M06-2X gives wurtzite InSb (P63mc) (+3.6% shear strain between [1-100] and [0001]) a calculated bandgap energy of 2.70 eV. When unstrained InSb (zinc blende, F-43m) is measured, the band gap is 0.24 eV.
DD-r2SCANH predicts that tetragonal AgHI2 (I4/mcm, #140) has a calculated bandgap energy of 2.57 eV.
HSE06 hybrid DFT predicts that rhombohedral Ba2SSe (R-3m, #166) (-1.6% uniaxial strain along [0001]) has a calculated bandgap energy of 2.95 eV.
r2SCAN+D3(BJ)-ATM predicts that tetragonal Ti3Te2 (titanium telluride) (I4/mmm, #139) has a calculated bandgap energy of 0.00 eV.